{"compound": "AlGa2In3N6", "space_group": "P3m1, No. 156", "method": "PBEsol", "unit-cell edge length a [Å]": 3.334, "unit-cell edge length c [Å]": 16.52, "ρ [g/cm^3]": 6.214, "average nearest-neighbor distance [Å]": 2.003, "minimum distance from N to its nearest neighbors [Å]": 1.883, "distance from N to its farthest first-shell neighbor [Å]": 2.169}
{"compound": "Ti2YLaS6", "space_group": "Fm-3m, No. 225", "method": "revPBE", "volume per atom [Å^3/atom]": 21}
{"compound": "Mo5W3N8", "space_group": "Cm, No. 8", "system": "+1% strain applied along the [001] axis", "method": "PBE", "unit-cell edge length a [Å]": 9.918, "unit cell dimension b [Å]": 5.726, "unit-cell edge length c [Å]": 5.765, "ρ [g/cm^3]": 11.60, "average nearest-neighbor distance [Å]": 2.165, "minimum distance from Mo to its nearest neighbors [Å]": 2.147}
{"compound": "Cu7MnAs4", "space_group": "Amm2, No. 38", "method": "SevenNet-l3i5 (machine-learned potential)", "remark": "without LO-TO splitting", "maximum zone-center phonon frequency (no LO-TO splitting) [cm-1]": 221}
{"compound": "CO2", "space_group": "C2/c", "method": "GLLB-SC", "computed lowest direct bandgap [eV]": 10.87}
{"compound": "Hf2AlLiO6", "space_group": "P4/mmm, No. 123", "method": "SCAN", "remark": "doubtful: it includes the strain energy of another functional's geometry", "enthalpy of formation [eV atom⁻¹]": -2.6}
{"compound": "VLuNaO4", "space_group": "Pbcm, No. 57", "method": "r2SCAN", "largest on-site spin moment [μ_B]": 0.950}
{"compound": "A7 Sb", "system": "+2.25% [0001]/[1-100] shear strain", "method": "PBEsol", "strain energy [meV/atom]": 1.927, "shear stress component [GPa]": 0.924}
{"compound": "Ir2VBa3O9", "space_group": "P6_3/mmc, No. 194", "method": "PBE+U", "largest on-site spin moment [μ_B]": 0.390}
{"compound": "Ge", "space_group": "Ia-3, No. 206", "system": "under biaxial strain of +1.5% in the (110) plane", "method": "Tersoff (force field)", "volume per atom [Å^3/atom]": 21, "experimental value": "unstrained Ge (Fd-3m): volume = 22.64 Å³/atom (298 K, diffraction)"}
{"compound": "Cd3Au2Ni3", "space_group": "Pmmm, No. 47", "system": "(001) plane strained biaxially by +1.6%, remaining dimensions unchanged", "method": "PET-OMAD-S (machine-learned potential)", "strain energy [meV/atom]": 6.928, "average in-plane stress (σxx + σyy)/2 (tensile > 0) [GPa]": 4.372}
{"compound": "altaite (PbTe)", "method": "PBEsol", "Hill shear modulus [GPa]": 27.31, "Young's modulus (Voigt–Reuss–Hill average) [GPa]": 68.13, "Poisson's ratio (Hill)": 0.248, "longitudinal sound velocity vl (polycrystalline) [km/s]": 3.128, "polycrystalline transverse sound velocity [km/s]": 1.812, "experimental value": "shear modulus = 23.1 GPa, Young's modulus = 54.1 GPa (300 K, ultrasonic pulse-echo), Poisson's ratio = 0.28 (300 K, ultrasonic pulse-echo), longitudinal speed of sound = 2900 m/s (NaCl type), transverse speed of sound = 1600 m/s (NaCl type)"}
{"compound": "AlGa3N4", "space_group": "Amm2, No. 38", "system": "at p = 1.5 GPa", "method": "GLLB-SC", "directionally averaged hole effective mass (harmonic mean) [m0]": 0.493}
{"compound": "Pd3Ag3Sn2", "space_group": "Pmm2", "method": "PBE", "mean density of states in a window of roughly ±0.2 eV centred on EF [states/eV per atom]": 0.404}
{"compound": "TiSnSr2O6", "space_group": "I4/m, No. 87", "method": "MACE-MPA-0 (machine-learned potential)", "frequency of the lowest Γ-point optical mode (negative values denote imaginary frequencies) [cm-1]": -43.58}
{"compound": "Ta3Hf2C5", "space_group": "C2/m, No. 12", "system": "-1% strain applied along the [010] axis", "method": "PBE", "remark": "doubtful", "strain energy [meV/atom]": 2.650}